First-principles data

| Crystal | Symmetry | Case | experiment | Method | Result |
|---|---|---|---|---|---|
| Fe1 Sb6 Th2 Y1 | C2 | - | - | r2SCAN | mass per unit volume 8.08 g/cm3; cohesive energy per atom 4.37 eV/atom; DOS at EF 0.376 per eV per atom |
| BiCrO3 | Pnma | transition: Néel | BiCrO3 (C2/c): Curie-Weiss temperature -351 K (fitted between 250 and 400 K, from the magnetic susceptibility, on a polycrystal) | r2SCAN linear response | linear-response MFA antiferromagnetic transition temperature T_N 164 K; Weiss constant θ from linear-response Jij -169 K; magnon bandwidth from linear-response theory 31 meV; spin-wave velocity vsw from linear-response theory 11.0 km s⁻¹ |
| F1 H1 O2 Si1 | P2₁2₁2₁ | - | - | r2SCAN+rVV10 | mass per unit volume 2.39 g/cm3; formation energy with respect to competing phases 36 meV per atom; cohesive energy per atom 5.28 eV/atom |
| Ca1 F5 Na1 V1 | C2/m | - | - | r2SCAN | ΔHf -3.5 eV/atom |
| Li2 O3 Ti1 | Cc | - | Li2 O3 Ti1 (β, C2/c): density 3.412 g/cm³ (ceramic, biphasic sample, nominal 50 mol% Li2 O3 Ti1 in Li4SiO4, XRD Rietveld refinement) | PBE | mass per unit volume 2.66 g/cm3; formation energy with respect to competing phases 43 meV per atom; cohesive energy per atom 5.58 eV/atom |
| Cd2 Mg3 Ni2 Zr5 | F4̄3m | - | - | r2SCAN | ΔHf -0.2 eV/atom |
| I1 N1 Sr2 | R3̄m | - | - | AFQMC on cohesion (with the RPA's size correction) | E_coh (AFQMC) 3.68 eV/atom; relative correlation contribution to the cohesive energy 45 % |
| O2 Sr1 | I4/mmm | - | - | PBE | computed direct gap Eg^dir 3.07 eV |
| Ni1 Sb1 Zr1 | Pnma | - | - | r2SCAN | ΔHf -0.7 eV/atom |
| N1 O6 Si3 | Cmc2₁ | - | - | r2SCAN | cell volume per atom 15 Å^3/atom |
| thoreaulite (SnTa₂O₆) | - | - | - | HSE06 | computed E_gap 3.1 eV |
| Zn1 Zr3 | Pm3̄m | - | - | PBE | magnetic moment per atom 0.0 μ_B/atom |
| defect chalcopyrite HgAl₂Te₄ | - | - | - | HSE06 | cell volume per atom 33 Å^3/atom |
| S6 Sc1 Tl1 Zr1 | C2/m | - | - | HSE06 | computed direct gap Eg^dir 1.42 eV |
| Mn1 O6 Re1 Sr2 | R3̄ | - | - | r2SCAN+U | mass per unit volume 6.66 g/cm3; formation energy with respect to competing phases -37 meV per atom; DOS at EF 0.26 per eV per atom |
| Hf1 Pb1 S3 | Pnma | - | - | HSE06 | computed E_gap 2.0 eV |